Task: estimate the LAK result for PdCo3Ge4 (Pm).
Answer: theoretical bandgap energy 0.00 eV

Task: estimate the HSE06 result for W2SSe3 (P-3m1).
Answer: theoretical bandgap energy 1.09 eV

In the lab, GaSb (zincblende, F-43m) at ambient pressure shows a band gap of 0.75 eV (300 K, direct).
Task: estimate the mBJ result for gallium(III) antimonide (pressure: 4 GPa).
Answer: theoretical bandgap energy 1.07 eV

Q: What does PBE give for AgAl2Co (No. 123) (spin-restricted)?
A: The theoretical bandgap energy is 0.00 eV.

As measured, unstrained Zn0.5Cd0.5Se (alloy, F-43m) has a band gap of 2.1 eV (experimental value quoted from Adachi's 2009 compilation).
Q: What does PBE give for ordered Zn0.5Cd0.5Se (No. 156) (under biaxial strain of +2.4% in the (0001) plane)?
A: The theoretical bandgap energy is 0.66 eV.

Measurements on W0.5Mo0.5SSe (alloy, P63/mmc) find an optical gap of 1.74 eV (nanostructure, UV-Vis absorbance).
Q: What does GFN1-xTB (tight binding) give for ordered W0.5Mo0.5SSe (No. 6) (under biaxial strain of +3% in the (001) plane)?
A: The theoretical bandgap energy is 0.79 eV.

As measured, unstrained ZrNiSn (half-Heusler, F-43m) has a band gap of 0.66 eV (single crystal, ARPES).
Task: estimate the GW (G0W0 from PBE) result for half-Heusler zirconium nickel stannide (No. 216) ((001) in-plane biaxial strain of +2%, no out-of-plane cell relaxation).
Answer: theoretical bandgap energy 0.91 eV

Task: estimate the PBEsol result for Mo2N6WZr3 (No. 156).
Answer: theoretical bandgap energy 0.00 eV

Q: What does PBE give for WVO4 (P21/c) (-1.6% biaxial strain in the (010) plane)?
A: The theoretical bandgap energy is 0.00 eV.

Task: estimate the MS2 result for AuCu2 (No. 164) (-3% [0001] uniaxial strain).
Answer: theoretical bandgap energy 0.00 eV

Task: estimate the PBEsol result for Mo2Ta2W (No. 12) (under biaxial strain of +1.5% in the (001) plane).
Answer: theoretical bandgap energy 0.00 eV

Q: What does rev-vdW-DF2 give for ordered AlP0.5As0.5 (No. 8) (-0.5% [100] uniaxial strain)?
A: The theoretical bandgap energy is 1.43 eV.

Q: What does GW (G0W0 from PBE) give for ordered Ge0.75Si0.25O2 (No. 65)?
A: The theoretical bandgap energy is 4.55 eV.

When Ba0.5Sr0.5TiO3 (alloy, Pm-3m) is measured, the optical gap is 3.2 eV (film, spin-coated at 8000 rpm on Si(100), annealed 850 C, reflectance Tauc plot).
Q: What does PBE give for ordered Ba0.5Sr0.5TiO3 (No. 99)?
A: The theoretical bandgap energy is 1.86 eV.

Task: estimate the PBE result for BAlPSb (Pmm2).
Answer: theoretical bandgap energy 0.00 eV

Q: What does GW (G0W0 from PBE) give for ordered Hf0.5Zr0.5O2 (No. 119)?
A: The theoretical bandgap energy is 5.90 eV.

Task: estimate the PBE result for N5Nb2TaV2 (No. 160) (pressure: 8 GPa).
Answer: theoretical bandgap energy 0.00 eV

Task: estimate the PBEsol result for BaO6SnSrZr (No. 216).
Answer: theoretical bandgap energy 4.31 eV

Q: What does LDA give for ordered In0.25Ga0.375Al0.375N (No. 6) ((001) in-plane biaxial strain of -1.5%, no out-of-plane cell relaxation)?
A: The theoretical bandgap energy is 1.18 eV.

Experimentally, SnSSe (alloy, P-3m1) has a band gap of 1.59 eV (nanostructure, diffuse reflectance).
Q: What does HSE06@PBE give for SnSSe (Cm) (+0.8% biaxial strain in the (001) plane)?
A: The theoretical bandgap energy is 1.37 eV.

Task: estimate the HSE06 result for 4H-GeC (P63mc) (+2% biaxial strain in the (0001) plane, other dimensions held).
Answer: theoretical bandgap energy 2.98 eV

Q: What does HSE06 give for ZrSiSe4 (P-4m2) (at 0.5 GPa)?
A: The theoretical bandgap energy is 0.00 eV.

Task: estimate the PBEsol result for ordered K0.8Na0.2Cl (No. 166) (under biaxial strain of +2.4% in the (0001) plane).
Answer: theoretical bandgap energy 4.66 eV

In the lab, BN (P63/mmc) shows a band gap of 6.4 eV (hexagonal, approximate).
Task: estimate the LDA (VWN) result for h-BN (P63/mmc).
Answer: theoretical bandgap energy 3.37 eV